Calculated properties

compound & space group & observed & functional & result \\
\hline
Magnéli phase Ti₄O₇ & - & formation enthalpy -3404.5 kJ/mol (single crystal, 298.15 K, 3rd law equilibria) & rVV10 & formation enthalpy -3.19 eV per atom \\
CrB-type NbB & Cmcm, no. 63 & volume 11.39 Å³/atom (diffraction) & AM05 & mean atomic volume 11.2 Å³ per atom \\